Calculated properties

At the DFT (r2SCAN) level, β-LiAg in Pm-3m ((110) biaxial strain, ε = +1%) shows a volume of 15.6 Å³ per atom. In the lab, unstrained LiAg (Pm-3m) shows a volume of 15.90 Å³/atom (diffraction).